## PdSi2P3 in Imm2, C substituting for P (next to 2 Pd and 2 Si), 1 in 15
GGA-PBEsol results
substitution energy: 1.78 eV

## monoclinic Cs₂Cd₂OSe₂ in C2/m
SevenNet-0+D3(BJ) (machine-learned potential) results
lowest optical phonon at the zone centre (negative if imaginary): 46.57 cm⁻¹

## tetragonal barium titanium oxide Ba₃Ti₂O₆(101) surface in I4/mmm, t_film = 3.9 Å
HSE results
calculated band gap: 0.00 eV

## hexagonal diamond Si
GGA-PBEsol results
volume: 20.0 Å³/atom
experiment: Si (Fd-3m): volume 20.02 Å³/atom (diffraction)

## monoclinic ordered AgBS₁.₅Se₀.₅ in C2, substitutional arsenic impurity at the sulfur site (site 2 of 2), substituted fraction x = 1/12
r²SCAN results
substitution energy: 1.65 eV

## TiVO4 in I41md
r²SCAN results
lattice constant a: 6.446 Å
lattice constant c: 5.851 Å
density: 4.448 g/cm³
mean distance to the nearest neighbour: 1.843 Å
shortest distance between two atoms: 1.832 Å

## hexagonal HfRh₆SiP₃ in P6̄, substitutional carbon impurity at the phosphorus site, doped with 11.1% carbon
GGA-PBEsol results
density of states within about 0.4 eV of the Fermi level: 0.449 states/eV per atom

## monoclinic calcium bismuth fluoride Ca₂BiF(001) surface in P2₁/c, t_film = 10.3 Å
r²SCAN results
surface energy: 0.38 J/m2

## rhombohedral ordered MgGa₀.₅Al₁.₅O₄ in R3m, substitutional nitrogen impurity at the oxygen site (next to 3 Al and 1 Mg), substituted fraction x = 1/32
SevenNet-l3i5 (machine-learned potential) results
substitution energy: 5.97 eV

## tetragonal Cr-Ru compound Cr₃Ru(110) surface in P4/mmm, t_film = 4.0 Å
r2SCAN+rVV10 results
remark: doubtful: the run may have ended in a false, metastable or unconverged electronic or spin state
magnetic moment: 2.33 μB/atom

## monoclinic ordered In₀.₃₇₅Ga₀.₁₂₅Al₀.₅N in Cm, neutral aluminum vacancy (site 3 of 4), 32-atom host supercell
B3LYP results
remark: doubtful: the moment doesn't fit the electron count, so bands are partly filled on this k-mesh
calculated widest gap near the Fermi level: 1.598 eV
calculated gap between filled and empty levels: 0.000 eV
net spin moment of the cell: 2.5 μB
largest spin moment on one atom: 0.499 μB

## CaPd3Au2 in R-3m, (0001) surface, 21.0 Å film
SCAN+rVV10 results
work function: 3.81 eV

## In2AlP3 in Cmc21, (110) surface, 4.0 Å film
HSE12 results
calculated smallest direct gap: 3.325 eV

## LaY3Si4 in Amm2
r²SCAN results
transverse speed of sound in a polycrystal: 3.561 km/s
elastic Debye temperature: 413.2 K

## NiAs-type MgSe(112̄0) surface, t_film = 11.5 Å
DFT-LDA results
remark: doubtful: it includes the strain energy of another functional's geometry
surface energy: 0.74 J/m2

## MnP-type RhSb(001) surface, t_film = 12.6 Å
HSE results
remark: doubtful: it includes the strain energy of another functional's geometry
surface energy: 1.09 J/m2

## triclinic Ta₆Re₆S₂₃Cl in P1
HSE12s results
density of states within about 0.4 eV of the Fermi level: 0.165 states/eV per atom

## tetragonal Na₂CdSiSe₄ in I4̄2m
r2SCAN+D3(BJ) results
remark: doubtful: it includes the strain energy of another functional's geometry
formation energy: -0.93 eV/atom

## Sr2Mg4InGa3 in P-4m2, neutral Mg-on-Ga antisite (5-fold site), 30-atom cell, from the pure elements
r²SCAN results
formation energy: 1.26 eV

## Zr3S in P1
MGGAC results
density of states within about 0.4 eV of the Fermi level: 0.703 states/eV per atom

## monoclinic chromium tantalum carbide Cr₂Ta₂C₃(110) surface in C2/m, t_film = 8.6 Å
GGA-PBEsol results
work function: 3.41 eV

## inverse perovskite Ti₃InN, substitutional bismuth impurity at the indium site, substituted fraction x = 1/8
r2SCAN+rVV10 results
remark: doubtful: the moment doesn't fit the electron count, so bands are partly filled on this k-mesh
net spin moment of the cell: 1.492 μB
largest spin moment on one atom: 0.505 μB

## orthorhombic ordered K₀.₆Na₀.₄I(010) surface in Immm, t_film = 10.3 Å
r2SCAN+D3(BJ)-ATM results
calculated band gap: 4.62 eV

## cubic cadmium hafnium fluoride CdHfF₆(001) surface in Fm3̄m, t_film = 8.4 Å
HISS+SOC results
calculated band gap: 8.62 eV

## monoclinic tin chloride SnCl₂ in C2/m, neutral tin vacancy (5-fold site), 27-atom simulation cell, Cl-rich chemical potentials
r2SCAN+rVV10 results
formation energy: -2.72 eV

## orthorhombic Ta-Pd compound Ta₅Pd(100) surface in Cmmm, t_film = 9.2 Å
r²SCAN results
work function: 4.59 eV

## tetragonal Ti-Al-Sn compound Ti₅AlSn₂(101) surface in I4/mcm, t_film = 11.5 Å
DFT-LDA results
remark: doubtful: it includes the strain energy of another functional's geometry
surface energy: 1.94 J/m2

## trigonal rubidium cobalt bismuth chloride RbCoBiCl₆(112̄0) surface in P312, t_film = 10.0 Å
r2SCAN+rVV10 results
calculated band gap: 1.20 eV

## NiSe2 in P-3m1, sheet, 3 layers
DFT-LDA results
density of states within about 0.2 eV of the Fermi level: 0.529 states/eV per atom

## rhombohedral Rh-Pt-Al compound RhPt₂Al₄(101̄1) surface in R3̄m, t_film = 10.8 Å
TM results
density of states within about 0.2 eV of the Fermi level: 0.184 states/eV per atom

## rhombohedral Li₂HCl(112̄0) surface in R3̄m, t_film = 8.3 Å
HSE06@PBE results
calculated smallest direct gap: 4.580 eV

## tetragonal ordered LaAs₀.₅Sb₀.₅(110) surface in P4/mmm, t_film = 12.6 Å
TASK results
ionization potential: 3.69 eV